HSE06 predicts that IrLi3H6 (No. 162) has a computed direct gap Eg^dir of 5.09 eV and a computed Eg^SOC of 4.61 eV.
HSE06 predicts that W4Cu6O15 (No. 12) has a computed direct gap Eg^dir of 1.32 eV, a computed Eg^SOC of 1.17 eV, a volumetric mass density of 6.68 g/cm^3 and an E_hull (compound itself excluded from the hull) of 15 meV/atom.
HSE06 predicts that LiGeBO3 (No. 9) has a computed direct gap Eg^dir of 3.69 eV.
r²SCAN+U+rVV10 predicts that VF2 (No. 136) has a computed direct gap Eg^dir of 2.51 eV.
r²SCAN gives AlB4O7F (No. 59) a computed direct gap Eg^dir of 5.70 eV.
HSE06 gives BiGdO3 (No. 11) a computed direct gap Eg^dir of 3.82 eV. Experimentally, BiGdO3 (fluorite-type cubic, Fm-3m) has a band gap of 2.25 eV (powder, UV-Vis diffuse reflectance).
r²SCAN predicts that ZnCuSrF7 (No. 2) has a computed direct gap Eg^dir of 1.76 eV.
HSE06 gives RbKAgO(NO3) (P-1) a computed direct gap Eg^dir of 2.33 eV.